When TaRuCo2 (space group P4/mmm) is calculated with PET-OMAD-S (machine-learned potential), the stiffness matrix element C44 is 177.2 GPa, the ν_VRH is 0.276, the longitudinal sound velocity v_l (polycrystalline) is 5.698 km/s, the S-wave velocity of the polycrystalline material is 3.169 km/s and the elastic Debye temperature θ_D is 452.5 K.
We ran PBE on NaNSiO (space group R3m) and found that its average volume per atom is 17.3 Å³ per atom.
When wurtzite aluminum nitride (space group P6_3mc, hexagonal) (+1.5% (0001) biaxial strain) is calculated with PBEsol, the stiffness matrix element C13 is 102.3 GPa, the stiffness matrix element C33 is 313.4 GPa, the stiffness matrix element C44 is 116.2 GPa, the ΔE vs. the undeformed cell is 6.335 meV per atom, the average in-plane stress (σ_xx + σ_yy)/2 (tensile > 0) is 6.380 GPa and the ν_VRH is 0.238. Measurements on unstrained AlN (P63mc) find a C13 of 98.9 GPa (single crystal, 300 K) and a Poisson's ratio of 0.25 (ceramic, hot-pressed). Measurements on unstrained AlN (wurtzite, P63mc) find a C33 of 395 GPa and a C44 of 125 GPa (298 K).
We ran PBEsol on ordered Ga0.5Al0.5P (space group P3m1, trigonal) (remark: without LO-TO splitting) and found that its highest Γ-point phonon frequency is 436 cm-1.
We ran PBEsol on zinc blende indium(III) antimonide (space group F-43m, cubic) and found that its a is 6.523 Å, its ρ is 5.661 g/cm³, its avg. NN distance r_NN is 2.825 Å and its mean nearest-neighbour (NN) distance of antimony for a coordination number of 4 is 2.825 Å. As measured, InSb (F-43m) has a = 6.48 Å (300 K) and a density of 5.775 g/cm³ (298 K).
When VCr (space group Pm-3m, cubic) is calculated with AM05 (remark: doubtful), the ΔE_mix vs. Im-3m V and Im-3m Cr is -77.53 meV per atom.
When hexagonal close-packed rubidium is calculated with PBEsol, the K_0 is 3 GPa. Measurements on Rb (cubic, Im-3m) find a bulk modulus of 2.6 GPa (298 K).
We ran MACE-MPA-0+D3(BJ) (machine-learned potential) on Zn2STe (space group P3m1) (-2% biaxial strain in the (0001) plane) and found that its ΔE vs. the undeformed cell is 6.643 meV per atom and its average in-plane stress (σ_xx + σ_yy)/2 (tensile > 0) is -2.301 GPa.
When pyrite FeS2 (space group Pa-3) (at 20 GPa) is calculated with PBE (remark: doubtful), the m_h* (harmonic average over directions) is 1.608 m_e.
We ran PW91 on rock salt titanium mononitride (space group Fm-3m, cubic) and found that its density of states within about 0.4 eV of the Fermi energy is 0.404 states/eV per atom.
We ran PBEsol on ordered Si0.5Sn0.5 (space group P-6m2, hexagonal) and found that its Hill-averaged shear modulus G_H is 37.20 GPa, its VRH Young's modulus is 92.84 GPa, its stiffness matrix element C11 is 119.1 GPa, its stiffness matrix element C12 is 37.51 GPa, its stiffness matrix element C13 is 25.28 GPa and its stiffness matrix element C33 is 138.3 GPa.
We ran r2SCAN on TaTiMo (space group P3m1, trigonal) and found that its formation energy per atom is -0.10 eV atom⁻¹.